Benchmark for L12 TiCo3 (Pm-3m)

Lattice constant a: calculated: DFT-PBE 3.602 Å; DFT-PBEsol 3.544 Å | lab: 3.571 Å (diffraction)
Volume: calculated: DFT-r2SCAN 11.54 Å³/atom; PET-OMat-S (machine-learned potential) 11.41 Å³/atom; DFT-PBEsol 11.15 Å³/atom; DFT (LDA) 10.88 Å³/atom; DFT-PBE 11.69 Å³/atom; OFR2 11.24 Å³/atom; AM05 11.1 Å³/atom; SOGGA 11.05 Å³/atom; SevenNet-0 (machine-learned potential) 11.67 Å³/atom; SOGGA11 12.3 Å³/atom; EAM (force field) 12.62 Å³/atom; SevenNet-l3i5 (machine-learned potential) 11.69 Å³/atom; MEAM (force field) 11.71 Å³/atom; MACE-MPA-0 (machine-learned potential) 11.67 Å³/atom | lab: 11.80 Å³/atom (diffraction); 11.38 Å³/atom (diffraction)